Computed values

Calculations on K2NaP (P63/mmc) with DD-RSH-CAM yield a calculated bandgap energy of 1.42 eV.
With r²SCAN, we obtain for W3NiB3 (#63) a calculated bandgap energy of 0.00 eV.
With HSEsol, we obtain for Ba2SnBr3Cl3 (#157) a calculated bandgap energy of 4.22 eV.
Calculations on SbCN3 (R-3c) with PBE0 yield a calculated bandgap energy of 2.89 eV.
Calculations on Hg2WO4 (#15) with HSE06 yield a calculated bandgap energy of 2.71 eV.
Calculations on LiNbO2 (#194) with r2SCANh yield a calculated bandgap energy of 2.40 eV.
With HSE06, we obtain for InGaBr2 (Pmma) a calculated bandgap energy of 1.09 eV.
Calculations on CsGaS2-mC16 (#15) with HSE06 yield a calculated bandgap energy of 4.36 eV.
With HSE06, we obtain for Sc2RuTe2 (I-42d) a calculated bandgap energy of 0.00 eV.
With HSE06, we obtain for Bi2SCl (#166) a calculated bandgap energy of 0.00 eV.
With HSE06, we obtain for LiCuAl2Se4 (#82) a calculated bandgap energy of 3.00 eV.
With HSE06, we obtain for CdSnO3 (Pnma) a calculated bandgap energy of 2.57 eV. In experiments on it, the band gap is 3.0 eV (powder).
Calculations on LiScZrO4 (#4) with HSE06 yield a calculated bandgap energy of 5.96 eV.
Calculations on SrLuO(PO4) (#15) with HSE06 yield a calculated bandgap energy of 5.19 eV.
With QSGW, we obtain for montroydite (HgO) (#62) a calculated bandgap energy of 3.09 eV. Experiment gives HgO (Pnma) a band gap of 2.2 eV.
With r²SCAN, we obtain for vacancy-ordered double perovskite Cs2TeBr6 a calculated bandgap energy of 2.25 eV. As measured, it has an optical gap of 1.9 eV (powder, absorption edge).
With an optimally tuned hybrid with spin-orbit coupling, we obtain for LaHfO2N (#46) a calculated bandgap energy of 3.67 eV. In experiments on LaHfO2N (Pnma), the band gap is 3.35 eV.
With DD-r2SCANH with spin-orbit coupling, we obtain for chalcopyrite CuGaTe2 a calculated bandgap energy of 0.99 eV. In the lab, it shows a band gap of 1.23 eV (chalcopyrite).
With r2SCAN+U, we obtain for CsRb2MnO4 (#121) a calculated bandgap energy of 2.43 eV.
With HSE06, we obtain for KLuSe2 (#166) a calculated bandgap energy of 2.85 eV.
With r2SCANh, we obtain for RbLuW2O8 (C2/c) a calculated bandgap energy of 4.86 eV.
Calculations on PN3S2Cl4 (#1) with r2SCAN+D4 yield a calculated bandgap energy of 3.17 eV.
Calculations on Cs2LiAg3Cl6 (#5) with HSE06 yield a calculated bandgap energy of 3.94 eV.
Calculations on (CNCl)2(CO2) (#164) with r2SCAN+D4 yield a calculated bandgap energy of 6.33 eV.